Simulation summary

According to GLLB-SC, ordered Mo0.5W0.5Se0.5Te1.5 (Pmm2, #25) has a mean electron mass of 0.59 m_e.
According to GGA-PBEsol, a nanosheet of Pb3SiC2 (remark: doubtful) has a work function of 4.61 eV.
At the PBE0 level, ordered W0.25Mo0.75SSe (Pm, #6) shows a calculated widest gap near the Fermi level of 1.982 eV and a calculated gap between filled and empty levels of 1.982 eV.
At the GGA-PBE level, carbon at the nitrogen position (CN) in Zr2AlN MAX phase (1 out of 8) shows a density of states within about 0.4 eV of the Fermi level of 0.378 states/eV per atom.
At the GGA-PBEsol level, WC-type NbN (P-6m2) shows a volume of 10.6 Å³/atom. When it is measured, the volume is 10.44 Å³/atom (diffraction).
At the r2SCAN+D3(BJ) level, ordered W0.75Mo0.25S2 (P-6m2, #187) shows a lattice constant a of 3.169 Å and a lattice constant c of 24.75 Å.
At the GGA-PBEsol level, a neutral sulfur-on-tungsten antisite (SW) in a sheet of ReMoW2S8 (calculated in a cell of 36 atoms) shows a density of states within about 0.4 eV of the Fermi level of 0.141 states/eV per atom.
At the PBE+D3(BJ) level, In6Te3Se2S (P3m1, #156) shows an elastic constant C33 of 34.45 GPa, an elastic constant C44 of 10.60 GPa and a Poisson's ratio (Hill average) of 0.270.
According to r²SCAN, the BaAl4 (100) surface (I4/mmm, #139) (13.6 Å thick) has a density of states within about 0.2 eV of the Fermi level of 0.329 states/eV per atom.
At the AM05 level, Al2InGa3As2N4 (P1) (remark: doubtful: it includes the strain energy of another functional's geometry) shows an energy of mixing from Al2InGa3As6 and Al2InGa3N6 in the P31m structure of 160.2 meV/atom.
According to GGA-PBEsol, iron at the cobalt position (FeCo) in Li2CoCl4 (Cmmm, #65) (1 out of 4) (remark: doubtful: the cells may be in different spin or electronic states, so their differences needn't come from the stated change) has a substitution energy of -0.63 eV.
At the MACE-MPA-0 (machine-learned potential) level, a neutral O vacancy (site 1 of 3) in LaYO3 (Cm) (under +4.5% of biaxial strain in the (10-10) plane, 30-atom cell, from the pure elements) shows a defect formation energy of 5.79 eV.
At the EAM (force field) level, TaWCo4 (P-6m2, #187) shows a bulk modulus of 207 GPa.
At the rev-vdW-DF2 level, a neutral missing niobium atom (VNb) in 2H-niobium(IV) sulfide (calculated in a cell of 24 atoms) shows a mean outward shift of the defect site's first shell of neighbours of 0.035 Å and a largest shift of a host atom of 0.067 Å.
At the GLLB-SC level, ordered Hf0.5Ti0.5O2 (I-4m2, #119) shows a calculated band gap of 4.53 eV. Experimentally, Hf0.5Ti0.5O2 (orthorhombic, Pbcn) has an optical gap of 3.42 eV (film, annealed, indirect allowed transition, XPS Hf:Ti 0.38:0.62, optical absorption).
According to GGA-PBEsol, carbon at the nitrogen position (CN) (next to 1 Al and 3 In) in ordered In0.5Al0.5N (P3m1, #156) (doped with 12.5% carbon) (remark: doubtful) has a net spin moment of the cell of 0.257 μB and a largest spin moment on one atom of 0.084 μB.
According to PET-OMat-S (machine-learned potential), the 4H-carborundum (10-10) surface (5.3 Å layer with hydrogen surface passivation) has a surface energy relative to the bulk and H2 molecules of -0.170 J/m².
According to revPBE, the (100) surface of GaAlS3 (C2/m) (15.1 Å film) (remark: doubtful: it includes the strain energy of another functional's geometry) has a surface energy of -0.11 J/m2.
At the WC level, the (001) surface of PdBiSb (P-1) (19.0 Å film) shows a density of states within about 0.2 eV of the Fermi level of 0.514 states/eV per atom.
At the WC level, the ordered Cs0.25K0.75Cl (11-20) surface (R-3m, #166) (6.9 Å thick) shows an electron affinity of 0.80 eV.
At the GGA-PBE level, the Fe2CoPt (010) surface (Immm, #71) (8.5 Å thick) shows a mean distance to the nearest neighbour of 2.476 Å, a distance between the film's outermost nuclei of 6.715 Å and a shortest distance between two atoms of 2.444 Å.
According to MACE-MPA-0 (machine-learned potential), the (11-20) surface of hcp Re (P63/mmc) (8.3 Å film) has a surface energy of 3.23 J/m2.
At the r²SCAN level, the (11-20) surface of Al2NP (P3m1) (10.5 Å film) shows a calculated smallest direct gap of 1.391 eV.
According to DFT-LDA, MnNiP (P-62m) has a density of states within about 0.4 eV of the Fermi level of 0.701 states/eV per atom and a largest spin moment on one atom of 2.215 μB.
According to GGA-PBE, La2Au6SnSiAl2 (C2/m) has a volume of 21.1 Å³/atom.
According to WC, Co3ZnSi5 (P3m1, #156) (remark: doubtful: it includes the strain energy of another functional's geometry) has an energy of formation of -0.39 eV/atom.
At the PET-OMat-S (machine-learned potential) level, Pt3AuAg (P-1, #2) shows a volume of 16.4 Å³/atom.
According to r²SCAN, NbWCN (P3m1, #156) has an energy of formation of -0.69 eV/atom.
At the r²SCAN level, the WC-type molybdenum monocarbide (11-20) surface (10.2 Å thick) shows a work function of 4.21 eV. Measurements on MoC (phase not stated) find a work function of 3.8 eV.
According to GGA-PBE, CoAg (R-3m, #166) has an energy of formation of 0.43 eV/atom.
At the PET-OMat-S (machine-learned potential) level, MoSiC2 (P6_3mc, #186) shows an elastic constant C44 of 60.81 GPa, a Poisson's ratio (Hill average) of 0.343, a longitudinal speed of sound in a polycrystal of 7.500 km/s, a transverse speed of sound in a polycrystal of 3.667 km/s and an elastic Debye temperature of 540.9 K.
According to PET-OMat-S (machine-learned potential), the Be3CdS3Se (11-20) surface (R3m, #160) (7.2 Å thick) has a surface energy of 0.14 J/m2.